MACE-MPA-0 (machine-learned potential) run on LiCrS₂ (space group C2/m, monoclinic) finished: formation energy = -1.0 eV per atom
DFT (LDA) run on calcite-type FeBO₃, ε = +1.6% along [0001], all other strain components zero (remark: not the ground state) finished: calculated band gap = 0.0 eV
PET-OMat-S (machine-learned potential) run on Fe₂CoNi (space group Pmmm, orthorhombic) finished: volume = 10 Å³ per atom
r2SCAN+rVV10 run on trigonal Te (space group P3121) finished: volume = 34 Å³ per atom [lab value: volume = 34.00 Å³/atom (diffraction)]